Calculated properties

When tetragonal Mg2CuBS4 in #82 is calculated with DFT-r2SCAN, the electronic permittivity by r2SCAN is 5.26.
We ran DFT-r2SCAN on orthorhombic Al4Ag4Sc3 in #71 and found that its shear modulus is 36 GPa and its Young's modulus is 97 GPa.
When Ag2GeSe2S in Cmc21 is calculated with r2SCAN+rVV10, the formation energy is -0.22 eV per atom.
We ran DFT-r2SCAN on monoclinic In2Ba7Se6F8 in #12 and found that its volume is 24.3 Å³ per atom. As measured, it has a volume of 23.82 Å³/atom (153 K, diffraction).